Computed values

Al2GaAs3 (space group P1) was studied in PET-OMat-S (machine-learned potential), where its volume per atom equals 23.6 Å3/atom.

Within PET-OMAD-S (machine-learned potential), cubic Nb3Sn is found to have a volume per atom of 18.2 Å3/atom. In experiments on it, the volume is 18.42 Å³/atom (diffraction).

Si2CGe (space group R3m) was studied in DFT-PBEsol, where its volume per atom equals 14.7 Å3/atom.

tetragonal B2 Ba1 Cu2 La2 O10 Sr1 (space group No. 75) was studied in SevenNet-l3i5 (machine-learned potential), where its volume per atom equals 13.1 Å3/atom.